Computed values

formula & symmetry & system & experimental value & theory & remark & result \\
\hline
RhPtAl2 & C2/m & - & - & PBEsol & without LO-TO splitting & ω$_{max}$(Γ) 337 cm⁻¹ \\
ordered Hg$_{0.5}$Zn$_{0.5}$S$_{0.5}$Se$_{0.5}$ & #160 & biaxial ε$_{∥}$ = +1%, (0001) plane & - & Stillinger-Weber (force field) & - & elastic strain energy 1.678 meV/atom; average in-plane stress (σ$_{xx}$ + σ$_{yy}$)/2 (tensile > 0) 1.153 GPa \\
AgAl & #194 & lattice fixed to that of CoAl & - & PBE & doubtful & mean carrier speed at the Fermi energy 8.050 10⁵ m/s \\
HfSi4Ge5 & I-4m2 & - & - & r2SCAN & - & lowest optical-branch frequency at the BZ center (negative for an imaginary mode) 13.25 cm⁻¹ \\
hcp Ni & P63/mmc & - & Ni (Fm-3m): Young's modulus 210 GPa (298 K), ordered moment 0.6 μB (for Ni, reduced to saturation at 0 K); Ni (fcc, Fm-3m): shear modulus 76 GPa & PBE & - & DOS near E$_{F}$ (about ±0.2 eV) 2.075 states/eV per atom; mean carrier speed at the Fermi energy 2.069 10⁵ m/s; degree of spin polarisation around E$_{F}$ -83.81 %; G$_{H}$ 74.68 GPa; VRH-averaged elastic modulus E 198.6 GPa; maximum local spin moment 0.653 Bohr magnetons \\
cesium lithium chromate & #216 & biaxial ε$_{∥}$ = -1.5%, (111) plane & - & PBE & - & lowest optical-branch frequency at the BZ center (negative for an imaginary mode) -62.10 cm⁻¹ \\
HfSi3C2Ge2 & P3m1 & - & - & PBEsol & - & average volume per atom 14.8 Å^3/atom \\
TiSi & Cmmm & +2.4% biaxial strain in the (100) plane, other dimensions held & - & PBE & without LO-TO splitting & ω$_{max}$(Γ) 318 cm⁻¹ \\
sodium manganese dioxide & #2 & biaxial ε$_{∥}$ = -2%, (001) plane & unstrained NaMnO2 (P-1): ordered moment 2.92 μB (for Mn, neutron powder diffraction) & PBEsol & - & maximum local spin moment 3.438 Bohr magnetons; elastic strain energy 7.233 meV/atom; average in-plane stress (σ$_{xx}$ + σ$_{yy}$)/2 (tensile > 0) -5.251 GPa \\
PbSi$_{5}$C$_{3}$Ge$_{3}$ & #6 & - & - & PBEsol & doubtful: the result may have an error that comes from the set-up or the analysis & cell parameter a 7.562 Å; cell length c 8.746 Å; conventional-cell β 109.0 ° \\
ordered In$_{0.75}$Ga$_{0.25}$As$_{0.5}$Sb$_{0.5}$ & #8 & biaxial ε$_{∥}$ = +1.2%, (010) plane & - & PET-OMat-S (machine-learned potential) & - & average volume per atom 31.9 Å^3/atom \\
LiNbCl6 & - & sheet & - & r2SCAN & - & CBM effective mass 2.32 m_0 \\
BaSrZr2O6 & Pmm2 & -0.75% biaxial strain in the (001) plane & - & r2SCAN & - & elastic strain energy 1.835 meV/atom; average in-plane stress (σ$_{xx}$ + σ$_{yy}$)/2 (tensile > 0) -2.691 GPa \\
PdIn & #221 & - & - & PBE & - & C$_{44}$ 44.64 GPa; Drude ħω_p (rms average over x, y and z) 7.519 eV; orientationally averaged ρλ figure of merit 8.934 10⁻¹⁶ Ω m²; ν$_{VRH}$ 0.385; longitudinal wave speed c$_{L}$ in a polycrystal 3.838 km/s; S-wave velocity of the polycrystalline material 1.659 km/s \\
Zr3WMo2N6 & P3m1 & at 20 GPa & - & r2SCAN & - & average volume per atom 10.5 Å^3/atom \\
HfZrW$_{3}$Ti$_{3}$Si$_{8}$ & #25 & biaxial ε$_{∥}$ = +2.4%, (001) plane & - & PBE & - & cell parameter a 3.212 Å; lattice parameter b 8.269 Å; cell length c 9.651 Å; density 7.707 g/cm^3; mean nearest-neighbour distance 2.660 Å; shortest Zr nearest-neighbour distance 2.763 Å \\